When orthorhombic BaV₂O₆·H₂O (P2₁2₁2₁, #19) is calculated with SCAN, the single-crystal elastic constant C33 is 33.5 GPa, the single-crystal elastic constant C44 is 15.3 GPa and the single-crystal elastic constant C66 is 27.6 GPa. When cotunnite-type lead dibromide is calculated with MACE-MPA-0 (a learned potential that was trained on PBE), at its own relaxed structure and not DFT's, the volume per atom is 40.3 Å³ per atom. Experiment gives it a volume of 30.34 Å³/atom (diffraction). When KI (Fm-3m) is calculated with MS2, the longitudinal sound velocity is 2.60 km/s, the vT is 1.45 km/s and the θD is 130 K. In experiments on it, the longitudinal speed of sound is 2.57 km/s (298 K), the transverse speed of sound is 1.382 km/s (rock salt, single crystal, 295 K, Hill average of single-crystal constants, ultrasonic pulse) and the Debye temperature is 130.8 K (NaCl structure, from elastic constants, near 0 K). When Sn4As3 (R-3m) is calculated with rev-vdW-DF2, the volume per atom is 25.6 Å³ per atom. In experiments on it, the volume is 24.76 Å³/atom (diffraction). We ran SCAN on nine-layer rhombohedral barium ruthenium trioxide and found that its calculated bandgap is 0.00 eV. We ran optB86b-vdW on rock-salt strontium monosulfide (remark: without LO-TO splitting) and found that its maximum zone-center phonon frequency (no LO-TO splitting) is 188 cm-1. When SrS (Fm-3m) is measured, the zone-centre TO phonon is 185 cm⁻¹. When D022 niobium trialuminide is calculated with SCAN, the a is 3.826 Å and the cell parameter along the c axis is 8.574 Å. In the lab, NbAl3 (I4/mmm) shows a = 3.841, c = 8.609 Å (D0_22). When celestine (strontium sulphate) (Pnma, #62) is calculated with HSEsol, the optical permittivity ε_opt is 2.66. We ran OFR2 on tetragonal triuranium silicide and found that its volume per atom is 18.6 Å³ per atom. Experimentally, it has a volume of 19.77 Å³/atom (diffraction). We ran r²SCANh on LBO (LBO) and found that its volume per atom is 8.8 Å³ per atom. In experiments on it, the volume is 9.09 Å³/atom (98 K, diffraction). When B3 aluminum monophosphide is calculated with LAK, the volume per atom is 20.8 Å³ per atom. We ran r²SCAN+D3 on ZnSnSb2 (I-42d) and found that its a is 6.276 Å and its cell parameter along the c axis is 12.591 Å. In experiments on ZnSnSb2 (I-42d), a = 6.273, c = 12.546 Å (chalcopyrite, 298 K). When monoclinic strontium monoaluminate is calculated with HSE06, the volume per atom is 13.8 Å³ per atom. When SrAl2O4 (P21) is measured, the volume is 13.71 Å³/atom (diffraction). When alpha-calcium dihydride is calculated with rVV10, the formation energy is -0.66 eV atom⁻¹. Experimentally, it has a formation enthalpy of -186.2 kJ/mol (298 K). We ran HSE06 on Cd12Ge17B8O58 (P-4) and found that its a is 14.982 Å and its cell parameter along the c axis is 4.714 Å. Measurements on it find a = 14.928, c = 4.697 Å (293 K, diffraction). We ran HSEsol on C15 Pt₂Tm (remark: 4f moments left out) and found that its magnetization M is 0.00 μ_B/atom. We ran r²SCAN+D3 on PrNi (Cmcm) and found that its a is 3.823 Å, its lattice parameter b is 10.566 Å and its cell parameter along the c axis is 4.312 Å. In the lab, it shows a = 3.831, b = 10.543, c = 4.369 Å (diffraction, on the paper's own axes). We ran PBE+D3 on diamond cubic Si (Fd-3m) and found that its optical permittivity ε_opt is 12.9. Experimentally, it has an electronic permittivity of 12 (diamond). We ran rVV10 on CeAl2 (Fd-3m) and found that its a is 7.973 Å. Experiment gives it a = 8.06 Å (C15 (Cu2Mg type), diffraction). We ran B3LYP on orthorhombic Ba₂GdInTe₅ (Cmc2₁, #36) (remark: in its own antiferromagnetic order) and found that its magnetization M is 0.00 μ_B/atom. When rhombohedral CsO₈Te₃Y (R3̄, #148) is calculated with HSE06+D3, the calculated bandgap is 4.67 eV. When Ru2Si3 (Pbcn) is calculated with revPBE+D3, the volume per atom is 13.3 Å³ per atom. When it is measured, the volume is 13.45 Å³/atom (diffraction). When HoMnO3 (P63cm) is calculated with r²SCAN+D4 (remark: 4f moments left out), the Mn spin magnetic moment ms is 3.16 μ_B. Measurements on HoMnO3 (P63cm) find an ordered moment of 3.1 μB (for Mn, roughly, at 2 K, by neutron diffraction, on a powder). We ran MS2 on rhombohedral dilithium tetrafluoroberyllate (Li₂BeF₄) (R3̄, #148) and found that its a is 13.263 Å and its cell parameter along the c axis is 8.859 Å. When it is measured, a = 13.281, c = 8.888 Å (X-ray diffraction). When monoclinic Cu₆Sn₅ is calculated with vdW-DF-cx, the effective isotropic shear modulus μ is 41.2 GPa, the polycrystalline elastic modulus E is 108 GPa, the effective isotropic Poisson ratio is 0.305, the single-crystal elastic constant C11 is 153 GPa, the single-crystal elastic constant C12 is 62.9 GPa and the single-crystal elastic constant C13 is 59.3 GPa. In the lab, it shows a shear modulus of 32.68 GPa (293 K, from Young's modulus and Poisson's ratio measured in compression), a Young's modulus of 130 GPa (nanoindentation) and a Poisson's ratio of 0.31 (ultrasonic pulse-echo). When D03 Fe₃Ga is calculated with B3LYP, the formation energy is 0.00 eV atom⁻¹. When matlockite-type barium fluoride chloride (P4/nmm, #129) is calculated with revPBE, the a is 4.497 Å and the cell parameter along the c axis is 7.453 Å. In the lab, it shows a = 4.416, c = 7.248 Å (diffraction). We ran r2SCAN on B1 strontium monoxide and found that its volume per atom is 17.1 Å³ per atom. When SrO (Fm-3m) is measured, the volume is 17.01 Å³/atom (diffraction). We ran revPBE+D3 on alpha-WB (I41/amd) and found that its compression modulus is 369 GPa. When it is measured, the bulk modulus is 381 GPa (powder, radial X-ray diffraction in a diamond anvil cell to 36 GPa). When tetragonal Ga₄GePb₄S₁₂ (P4̄2₁c, #114) is calculated with SCAN, the volume per atom is 24.0 Å³ per atom. In experiments on it, the volume is 23.43 Å³/atom (293 K, diffraction). When Nb4AlC3 (P63/mmc) is calculated with r²SCAN+D3, the single-crystal elastic constant C33 is 372 GPa, the single-crystal elastic constant C44 is 176 GPa and the single-crystal elastic constant C66 is 160 GPa. When forsterite (Mg2SiO4) (Pnma) is calculated with BLYP, the single-crystal elastic constant C33 is 294 GPa, the single-crystal elastic constant C44 is 69.9 GPa and the single-crystal elastic constant C66 is 51.6 GPa.